Computed values

With SevenNet-l3i5 (machine-learned potential), we obtain for Ba2Zn2PAsO (Cm) a shear modulus (Hill average) of 19.40 GPa, a Young's modulus (Hill average) of 50.69 GPa, a Poisson's ratio (Hill average) of 0.306, a longitudinal speed of sound in a polycrystal of 3.558 km/s, a transverse speed of sound in a polycrystal of 1.880 km/s and an elastic Debye temperature of 220.7 K. Calculations on ordered Hf₀.₅Ti₀.₅MnCu₄Ga₂ (#139) with PET-OMat-S (machine-learned potential) yield a shear modulus (Hill average) of 38.59 GPa, a Young's modulus (Hill average) of 104.9 GPa, a highest zone-centre vibration of the computed cell of 263.2 cm⁻¹, an energy of mixing from TiMnCu4Ga2 and HfMnCu4Ga2 in the P4/mmm structure of 0.908 meV/atom and a Poisson's ratio (Hill average) of 0.359. With PET-OMAD-S (machine-learned potential), we obtain for ordered Cd₀.₈Hg₀.₂S₀.₈Se₀.₂ (#160) a shear modulus (Hill average) of 15.58 GPa, a Young's modulus (Hill average) of 42.89 GPa, an elastic constant C11 of 84.60 GPa, an elastic constant C12 of 47.48 GPa, an elastic constant C13 of 41.91 GPa and an elastic constant C33 of 90.07 GPa. Calculations on Cr₃Mo₄Ta₂V₂W₅ (#121) with MACE-MPA-0 (machine-learned potential) yield a shear modulus (Hill average) of 97.49 GPa, a Young's modulus (Hill average) of 264.6 GPa, a highest zone-centre vibration of the computed cell of 276.3 cm⁻¹, an energy of mixing from TaVW4Mo2 and TaVCr4Mo2 in the P-4m2 structure of 40.41 meV/atom, a Poisson's ratio (Hill average) of 0.357 and a longitudinal speed of sound in a polycrystal of 5.761 km/s. With MACE-MPA-0 (machine-learned potential), we obtain for ordered IrAl₀.₅In₀.₅O₄ (#2) a shear modulus (Hill average) of 74.05 GPa, a Young's modulus (Hill average) of 196.2 GPa, a highest zone-centre vibration of the computed cell of 656.6 cm⁻¹, an energy of mixing from IrInO4 and IrAlO4 in the P21/c structure of 22.17 meV/atom, a Poisson's ratio (Hill average) of 0.325 and a longitudinal speed of sound in a polycrystal of 5.942 km/s. With Stillinger-Weber (force field), we obtain for ordered ZnSe₀.₂Te₀.₈ (#8) a shear modulus (Hill average) of 24.73 GPa, a Young's modulus (Hill average) of 65.46 GPa, a Poisson's ratio (Hill average) of 0.324, a longitudinal speed of sound in a polycrystal of 4.117 km/s, a transverse speed of sound in a polycrystal of 2.102 km/s and an elastic Debye temperature of 233.2 K. With PET-OMat-S (machine-learned potential), we obtain for CsRb2Ag3P2 (R-3m) a shear modulus (Hill average) of 6.24 GPa, a Young's modulus (Hill average) of 16.81 GPa, an elastic constant C11 of 24.97 GPa, an elastic constant C12 of 9.95 GPa, an elastic constant C13 of 16.23 GPa and an elastic constant C33 of 39.51 GPa. With PET-MAD-S 1.6 (machine-learned potential), we obtain for ordered FrBr₀.₂Cl₀.₂I₀.₆ (#8) a shear modulus (Hill average) of 3.89 GPa, a Young's modulus (Hill average) of 10.21 GPa, a highest zone-centre vibration of the computed cell of 77.49 cm⁻¹, a Poisson's ratio (Hill average) of 0.312, a longitudinal speed of sound in a polycrystal of 1.713 km/s and a transverse speed of sound in a polycrystal of 0.896 km/s. Experiment gives RuB2 (Pmmn) a Young's modulus of 366 GPa (polycrystal, nanoindentation) and a Debye temperature of 701 K (orthorhombic, ceramic, calorimetric, heat capacity). Calculations on ruthenium diboride (RuB₂) (#59) with MACE-MPA-0 (machine-learned potential) yield a shear modulus (Hill average) of 172.3 GPa, a Young's modulus (Hill average) of 434.4 GPa, a Poisson's ratio (Hill average) of 0.261, a longitudinal speed of sound in a polycrystal of 8.346 km/s, a transverse speed of sound in a polycrystal of 4.749 km/s and an elastic Debye temperature of 758.7 K. With PET-MAD-S 1.6 (machine-learned potential), we obtain for AsBiPd (#198) a shear modulus (Hill average) of 31.31 GPa, a Young's modulus (Hill average) of 84.12 GPa, an elastic constant C11 of 135.9 GPa, an elastic constant C12 of 66.44 GPa, an elastic constant C44 of 29.22 GPa and a Poisson's ratio (Hill average) of 0.344. With PET-OMat-S (machine-learned potential), we obtain for CaLaRh2Sn4 (P-1) a shear modulus (Hill average) of 26.80 GPa, a Young's modulus (Hill average) of 70.97 GPa, a highest zone-centre vibration of the computed cell of 177.2 cm⁻¹, an energy of mixing from CaRhSn2 and LaRhSn2 in the Cmcm structure of 0.400 meV/atom, a Poisson's ratio (Hill average) of 0.324 and a longitudinal speed of sound in a polycrystal of 3.681 km/s. With PET-OMat-S+D3(BJ) (machine-learned potential), we obtain for AlPSSi (#156) a shear modulus (Hill average) of 28.52 GPa, a Young's modulus (Hill average) of 69.74 GPa, an elastic constant C11 of 139.8 GPa, an elastic constant C12 of 32.07 GPa, an elastic constant C13 of 12.07 GPa and an elastic constant C33 of 45.66 GPa. With rVV10, we obtain for Se₆Sn₂Te (#12) a shear modulus (Hill average) of 15.89 GPa, a Young's modulus (Hill average) of 40.92 GPa and a Poisson's ratio (Hill average) of 0.287. Calculations on Ni₅Pd (#187) with EAM (force field) yield a shear modulus (Hill average) of 61.21 GPa, a Young's modulus (Hill average) of 161.6 GPa, an elastic constant C11 of 267.4 GPa, an elastic constant C12 of 133.9 GPa, an elastic constant C13 of 82.12 GPa and an elastic constant C33 of 232.4 GPa. Calculations on Ba2NiSbO6 (Fm-3m) with PET-OMAD-S (machine-learned potential) yield a shear modulus (Hill average) of 82.07 GPa, a Young's modulus (Hill average) of 206.7 GPa, an elastic constant C11 of 231.9 GPa, an elastic constant C12 of 98.96 GPa, an elastic constant C44 of 94.50 GPa and a Poisson's ratio (Hill average) of 0.260. Calculations on Al₃Mg₂Sb₃Te₃Zn (#8) with PET-OMat-S+D3(BJ) (machine-learned potential) yield a shear modulus (Hill average) of 20.89 GPa, a Young's modulus (Hill average) of 54.58 GPa, a highest zone-centre vibration of the computed cell of 309.1 cm⁻¹, an energy of mixing from ZnAlSbTe and MgAlSbTe in the R3m structure of 1.749 meV/atom, a Poisson's ratio (Hill average) of 0.306 and a longitudinal speed of sound in a polycrystal of 4.160 km/s.